DFT (PBEsol) predicts that B2NAs [P-4m2] (biaxially strained by -1% in the (001) plane) has a B_0 of 219 GPa.
PBE+D3(BJ) gives zincblende InP [F-43m] (uniaxial strain ε = +2.4% along [111]) a hole eff. mass (directional harmonic avg.) of 0.107 m_e. Experimentally, unstrained InP (F-43m) has a hole mass of 0.56 m_e (300 K).
DFT (r2SCAN) predicts that VWC [Pmn21] (remark: without LO-TO splitting) has a maximum zone-center phonon frequency (no LO-TO splitting) of 722 cm-1.
DFT-LDA predicts that scheelite-type CaMoO4 [I41/a] has an atomic volume of 12.1 Å3/atom. In experiments on it, the volume is 12.99 Å³/atom (298 K, diffraction).
r2SCAN+D3(BJ) predicts that Na [P63/mmc] has an atomic volume of 36.3 Å3/atom. Measurements on it find a volume of 37.81 Å³/atom (5 K, diffraction).
DFT (PBEsol) gives zincblende AlAs [F-43m] (uniaxial strain ε = +1% along [001]) a calculated density of 3.682 g cm⁻³, an average nearest-neighbor distance of 2.462 Å, a shortest Al–neighbor distance in the first coordination shell of 2.462 Å, a maximum distance from Al to its first-shell neighbors of 2.462 Å and an average transverse strain of -0.329 %. As measured, unstrained AlAs (zincblende, F-43m) has a density of 3.717 g/cm³ (300 K).
LAK predicts that AlBNAs [R3m] (biaxially strained by +2.4% in the (10-10) plane) has an atomic volume of 13.1 Å3/atom.
DFT (PBEsol) predicts that AlB2-type ScB2 [P6/mmm] has an electrical resistivity at 300 K of 7.8 μΩ-cm. In the lab, it shows a resistivity of 55 μΩ cm (293 K, approximate, read from a figure).
PBE+D3(BJ) gives 1T-SnS2 a hole eff. mass (directional harmonic avg.) of 0.661 m_e, a G_VRH of 23.46 GPa, a Hill Young's modulus E_H of 57.99 GPa, a C11 of 126.9 GPa and a C12 of 33.12 GPa.
GW (G0W0@PBE) predicts that InAl2P2Sb [I-4m2] has a theoretical band gap E_g of 1.60 eV.
B3LYP predicts that KO3Cl phase II [R3m] has a theoretical band gap E_g of 7.06 eV. Measurements on KO3Cl (P21/m) find a band gap of 8.0 eV (reflection and photoemission yield spectra).
optB88-vdW gives K2Te [Fm-3m] a theoretical band gap E_g of 2.12 eV.
DFT (PBEsol) gives MgHgS2 [P-4m2] a calculated density of 5.018 g cm⁻³, an average nearest-neighbor distance of 2.472 Å, a unit cell dimension a of 4.113 Å, a unit-cell parameter c of 5.654 Å and a Mg-site bond length averaged over the 4 nearest neighbours of 2.447 Å.
PBEsol+SOC predicts that B2 HfRu [Pm-3m] has a mean density of states in a window of roughly ±0.2 eV centred on E_F of 0.225 states/eV per atom and a mean carrier speed at the Fermi energy of 6.706 10⁵ m/s.
DFT (r2SCAN) gives L12 YPt3 [Pm-3m] an electrical resistivity at 300 K of 13.9 μΩ-cm.
DFT (PBEsol) gives wurtzite ZnS (remark: without LO-TO splitting) a maximum zone-center phonon frequency (no LO-TO splitting) of 339 cm-1. As measured, ZnS (F-43m) has a highest zone-centre phonon of 277 cm⁻¹ (Raman scattering at room temperature).